DFT results

Cu2Sb-type MnAlGe / DFT-PBEsol / volume per atom 14.4 Å^3/atom [experiment: volume 15.15 Å³/atom (diffraction)]
BeZnGe2N4 (Ama2) / SevenNet-0 (machine-learned potential) / volume per atom 10.6 Å^3/atom
tetragonal RbKMg2Sb2 (P4mm) / DFT (r2SCAN) / volume per atom 33.2 Å^3/atom
cubic Zr4CuSe4S4 (F-43m) / SevenNet-l3i5 (machine-learned potential) / volume per atom 23.0 Å^3/atom
alpha-ThCl4 / r2SCAN+D4 / volume per atom 26.8 Å^3/atom [experiment: ThCl4 (I41/amd): volume 26.88 Å³/atom (diffraction)]
Mg4Au2In (R-3m) / DFT (r2SCAN) / volume per atom 20.2 Å^3/atom
monoclinic FeCoMn4 (P21/m) / PET-OMat-S (machine-learned potential) / volume per atom 11.1 Å^3/atom
ZrCoCu2 (Fmmm) / SevenNet-l3i5 (machine-learned potential) / volume per atom 13.8 Å^3/atom